Calculations on TiCoAl$_2$ (space group I4/mmm, No. 139) with SevenNet-0 (machine-learned potential) yield an elastic stiffness coefficient c$_{11}$ of 193.3 GPa, an elastic stiffness coefficient c$_{12}$ of 91.99 GPa, an elastic stiffness coefficient c$_{13}$ of 129.0 GPa, an elastic stiffness coefficient c$_{33}$ of 189.4 GPa and an elastic stiffness coefficient c$_{44}$ of 19.74 GPa.
With r²SCAN, we obtain for SiGe (space group P2/c) (remark: doubtful) a mean Fermi velocity ⟨v$_F$⟩ of 11.21 10⁵ m/s.
In the lab, unstrained CdGeP2 (I-42d) shows a band gap of 1.8 eV. With HSE06@PBE, we obtain for CdGeP$_2$ chalcopyrite (ε_[100] = +0.75%, uniaxial) a calculated E$_g$^dir of 1.528 eV.
Experiment gives WO3 (P21/c) an electron mass of 0.9 m_e (298 K, approximate value). Calculations on WO3 (space group P4/nmm) with GGA-PBE (remark: doubtful) yield a m$_e$* of 0.25 m_0.
With GGA-PBE, we obtain for Fe2PBr (space group R-3m) (at 3 GPa) a calculated E$_{gap}$ of 0.00 eV.
Calculations on In$_3$PAsSb (space group Cm, No. 8) (biaxially strained by -2.4% in the (001) plane) with GGA-PBE yield a largest P–ligand distance in the first coordination shell of 2.612 Å and a (001) out-of-plane strain of 2.136 %.
Experimentally, unstrained CoF2 (P42/mnm) has a density of 4.43 g/cm³. Experimentally, unstrained CoF2 (rutile, P42/mnm) has a = 4.7, c = 3.18 Å. With GGA-PBEsol, we obtain for CoF2 (space group P42/mnm) (-4.5% biaxial strain in the (001) plane) a length of lattice vector a of 4.443 Å, a cell parameter along the c axis of 3.309 Å, a calculated density of 4.928 g/cm³, a mean NN distance of 1.929 Å, a distance from fluorine to the closest atom in its first coordination shell of 1.929 Å and a largest F–ligand distance in the first coordination shell of 2.051 Å.
With optB88-vdW, we obtain for Ti$_2$SSe$_2$Te (space group P3m1, No. 156) (biaxially strained by -1.5% in the (0001) plane) an electronic DOS in a window of about ±0.2 eV centered on the Fermi energy of 0.623 states/eV per atom.
With BLYP, we obtain for HfWO$_4$ (space group P4/mmm, No. 123) a bulk modulus B of 249 GPa.
Calculations on hexagonal ReB$_2$ (ε_[1$\bar{1}$00] = +1%, uniaxial) with r²SCAN yield a softest optical mode frequency at q = 0 (negative if unstable) of 151.1 cm⁻¹.
With GGA-PBEsol, we obtain for PbFeO$_2$ (space group P4/mmm, No. 123) an electronic DOS in a window of about ±0.2 eV centered on the Fermi energy of 0.547 states/eV per atom, a mean Fermi velocity ⟨v$_F$⟩ of 3.177 10⁵ m/s, a spin polarization near the Fermi level of -71.60 % and a maximum local spin moment of 2.829 μB.
Calculations on TaNbC (space group P3m1) (P3m1 order with 10% unlike pairs) with GGA-PBE yield an E$_f$ of -0.61 eV per atom.
Measurements on SiC (P63mc) find a band gap of 3.1 eV (4H, 298 K). With HSE, we obtain for 4H-SiC (space group P6$_3$mc, No. 186) (initial space group P63mc) a calculated E$_{gap}$ of 3.16 eV.
As measured, Pt (Fm-3m) has a C11 of 346.7 GPa (fcc, 298 K), a C12 of 245.8 GPa (single crystal, 300 K, inelastic X-ray scattering) and a C44 of 77 GPa (extrapolated to 0 K). Calculations on Pt (space group Fm-3m) with GFN1-xTB (tight binding) yield an elastic stiffness coefficient c$_{11}$ of 196.9 GPa, an elastic stiffness coefficient c$_{12}$ of 189.9 GPa and an elastic stiffness coefficient c$_{44}$ of -15.77 GPa.
With LDA (VWN), we obtain for TiMo$_2$C$_3$ (space group P$\bar{6}$m2, No. 187) (biaxially strained by +4.5% in the (0001) plane) an electronic DOS in a window of about ±0.4 eV centered on the Fermi energy of 0.472 states/eV per atom.
Calculations on WTaSeTe$_3$ (space group P3m1, No. 156) with r2SCAN+rVV10 (remark: doubtful: it includes the strain energy of another functional's geometry) yield an E$_f$ of -0.30 eV per atom.